Calculations on FeNbO₄ (space group C2/m) with r2SCAN+U yield a calculated smallest direct gap of 2.83 eV. Measurements on FeNbO4 (alloy, Pbcn) find a band gap of 2.08 eV (photoelectrochemical spectral response).
With r2SCAN, we obtain for an interstitial H atom in LaRh₄B₄ (space group P4₂/n) a binding energy (BE) of one additional H atom of -0.59 eV, a ΔV on adding one H atom of 2.6 Å^3 and a Δμ_tot of the cell upon incorporation of a single H atom of 0.00 μB.